In the lab, BaS3 (P21212) shows a volume of 24.16 Å³/atom (diffraction). PET-OMat-S (machine-learned potential) gives BaS3 in P-421m a volume of 25.8 Å³/atom.
r2SCAN+SOC gives ZrTiTa4Mo6 in C2/m a volume of 16.8 Å³/atom.
PET-OMat-S+D3(BJ) (machine-learned potential) predicts that HfPtS4 in C2/m has a volume of 19.7 Å³/atom.
As measured, MoIr3 (P63/mmc) has a volume of 14.29 Å³/atom (diffraction). BLYP gives MoIr3 in Pm-3m a volume of 15.4 Å³/atom.
Measurements on As (R-3m) find a volume of 21.53 Å³/atom (diffraction). HSE06+D3(BJ) gives As in C2/m a volume of 20.2 Å³/atom.
r2SCAN predicts that Cs3RbO4 in C2 has a volume of 25.2 Å³/atom.
HSE06 predicts that double perovskite Ba2ScNbO6 in Fm-3m has a volume of 13.9 Å³/atom.
PET-OMAD-S (machine-learned potential) predicts that Hg4ZnS5 in I-4m2 ([100] axis strained uniaxially by +0.5%) has a volume of 24.0 Å³/atom.
r2SCAN predicts that Ga3PAsSb in Cm has a volume of 23.7 Å³/atom.
r2SCAN predicts that CsLiCu2Br4 in I222 ([100] axis strained uniaxially by +0.5%) has a volume of 32.3 Å³/atom.
Experiment gives unstrained CeO2 (Fm-3m) a volume of 13.18 Å³/atom (298 K, diffraction). PET-OMat-S+D3(BJ) (machine-learned potential) predicts that ceria (CeO2) in Fm-3m ((111) biaxial strain, ε = +0.5%) has a volume of 13.4 Å³/atom.
r2SCAN predicts that La2PdCu in Amm2 has a volume of 25.5 Å³/atom.
In the lab, VPt2 (Immm) shows a volume of 14.39 Å³/atom (diffraction). r2SCAN gives VPt2 in I4/mmm a volume of 14.7 Å³/atom.
HSE06 predicts that CsNaTe in P4/nmm has a volume of 40.7 Å³/atom.
HSE06 gives TaSi in P-6m2 a volume of 15.7 Å³/atom.
Measurements on PtGe (Pnma) find a volume of 16.08 Å³/atom (diffraction). PBEsol gives PtGe in P213 a volume of 16.1 Å³/atom.
MACE-MPA-0 (machine-learned potential) gives NaAgC2 in P4/mmm a volume of 19.6 Å³/atom.
HSE06 gives MgCd2STe2 in P3m1 a volume of 31.0 Å³/atom.
PBEsol predicts that Ba4Zr3PbO12 in Im-3m ([111] axis strained uniaxially by +1.6%) has a volume of 14.9 Å³/atom.
r2SCAN gives ScHfMo4 in F-43m (at 2.5 gigapascals) a volume of 17.7 Å³/atom.
As measured, unstrained Ta2Co (I4/mcm) has a volume of 15.49 Å³/atom (diffraction). r2SCAN predicts that Ta2Co in I4/mcm ((110) biaxial strain, ε = +1%) has a volume of 15.4 Å³/atom.
PBEsol gives Mo5As2P3 in P-6m2 a volume of 14.8 Å³/atom.
PBEsol predicts that BaSrZn2SiGa in P3m1 has a volume of 25.3 Å³/atom.
vdW-DF3-opt1 gives GaAuBi2 in R3m a volume of 31.9 Å³/atom.
AM05 predicts that YIr2GeP in I4mm has a volume of 16.2 Å³/atom.
B1WC gives LiInP in P-3m1 a volume of 20.4 Å³/atom.
PET-OMat-S (machine-learned potential) gives B7N4P3 in I-4m2 a volume of 8.2 Å³/atom.
PBEsol gives ScPdCu3Ni in R3m a volume of 13.0 Å³/atom.
r2SCAN gives Cd3ZnSeTe3 in R3m a volume of 31.9 Å³/atom.
PET-OMAD-S (machine-learned potential) gives InGa4N2As3 in R3m (at 1.5 GPa) a volume of 18.4 Å³/atom.
PBEsol gives Ti3Rh in Fm-3m (remark: not the ground state) a volume of 15.0 Å³/atom.
PBEsol gives ZnCdGeSiAs4 in I-4 a volume of 23.1 Å³/atom.